First-principles data

Ge2Si3Sn (#119), -3.6% [001] uniaxial strain, lateral dimensions fixed | r²SCAN (remark: without LO-TO splitting) | highest-frequency Γ mode without LO–TO splitting 479 cm⁻¹
Al2As3In (#44) | GFN1-xTB (tight binding) | atomic volume 22.8 Å3/atom
RuPdGaAl (F-43m) | GGA-PBEsol | incompressibility 199 GPa
27R-carborundum, [0001] axis strained uniaxially by +2% | GFN1-xTB (tight binding) | strain energy E_s 5.853 meV atom⁻¹ | uniaxial tensile stress (negative in compression) 8.245 GPa
ordered HgSe0.8Te0.2 (#160) | HSE | atomic volume 30.6 Å3/atom
BaLa3N3O3Sr2 (#8) | MACE-MPA-0+D3(BJ) (machine-learned potential) | Hill-averaged shear modulus G_H 51.66 GPa | E_Hill 131.4 GPa | frequency of the highest optical mode at Γ in the computed cell 433.9 cm⁻¹ | ΔH_mix relative to BaLaNO (R3m) and SrLaNO (R3m) 3.407 meV atom⁻¹ | Poisson's ratio (Voigt–Reuss–Hill average) 0.272 | longitudinal wave velocity of the polycrystalline aggregate 5.173 km/s
ordered InP0.2As0.6Sb0.2 (#160) | LAK (remark: doubtful: it includes the strain energy of another functional's geometry) | formation energy -0.39 eV atom⁻¹
ordered Cd0.5Zn0.5Te (#122) | GW (G₀W₀@HSE06) | calculated direct band gap 2.148 eV
Ba6S5Te (#12) | GW (G₀W₀@r2SCAN) | calculated VBM–CBM gap 3.33 eV
AlMo2 (#194) | r²SCAN | average DOS within approximately ±0.2 eV of the Fermi level 0.755 states/eV per atom | orientationally averaged unscreened plasma frequency 5.004 eV | intraband plasma energy for polarisation parallel to the basal plane 4.993 eV | bare c-axis plasma frequency ω_p,c 5.028 eV | ρ × λ (directional average) 9.186 10⁻¹⁶ Ω m² | product of resistivity and electron mean free path in the ab plane 8.775 10⁻¹⁶ Ω m²
CdMgSeTe2Zn (#5) | rev-vdW-DF2 | formation energy -0.65 eV atom⁻¹
thallium metaniobate (#160) | GGA-PBEsol | effective mass of electrons 0.99 m₀
rock-salt TiC (Fm-3m), +1% uniaxial strain along [110] | PET-OMat-S (machine-learned potential) (remark: without LO-TO splitting) | highest-frequency Γ mode without LO–TO splitting 470 cm⁻¹
ordered MgS0.5Te0.5 (#156) | GGA-PBEsol | atomic volume 27.5 Å3/atom
Cu8Ru (#139), 6 GPa | r²SCAN | wavenumber of the lowest-lying optical phonon at the Brillouin zone centre (negative if imaginary) 149.5 cm⁻¹
Cs4Sn3PbSb4 (P3m1), -2.4% biaxial strain in the (10-10) plane, other dimensions held | SevenNet-0 (machine-learned potential) | strain energy E_s 3.680 meV atom⁻¹ | mean in-plane stress σ_∥ (positive = tensile) -0.651 GPa
AuZn (#166), (2,2) superlattice | GGA-PBEsol | average DOS within approximately ±0.4 eV of the Fermi level 0.299 states/eV per atom | orientationally averaged unscreened plasma frequency 8.012 eV | intraband plasma energy for polarisation parallel to the basal plane 8.400 eV | bare c-axis plasma frequency ω_p,c 7.173 eV | ρ × λ (directional average) 9.095 10⁻¹⁶ Ω m² | product of resistivity and electron mean free path in the ab plane 8.017 10⁻¹⁶ Ω m²
AsCa4ClS2 (#139) | mTASK | effective mass of electrons 0.45 m₀
Ge3Ru2 (#116), (001) in-plane biaxial strain of -1.5% | PET-OMat-S (machine-learned potential) | atomic volume 15.3 Å3/atom; vs experiment: unstrained Ge3Ru2 (P-4c2): volume = 14.76 Å³/atom (diffraction)
rock-salt TiN (Fm-3m) | GFN1-xTB (tight binding) | atomic volume 9.2 Å3/atom; vs experiment: volume = 9.51 Å³/atom (diffraction)
Ca4Ga2Ir3RuSi2 (#42) | r²SCAN | formation energy -0.75 eV atom⁻¹
AlHfIn2 (#119) | optB88-vdW | formation energy -0.11 eV atom⁻¹
Ga2MgP4Si (#121), lattice fixed to that of MgGa2SiAs4 | r²SCAN | calculated direct band gap 1.456 eV
As2PSc6Se3 (#12) | r²SCAN | mean interatomic distance between arsenic and its 6 nearest neighbouring atoms 2.739 Å | mean interatomic distance between phosphorus and its 6 nearest neighbouring atoms 2.676 Å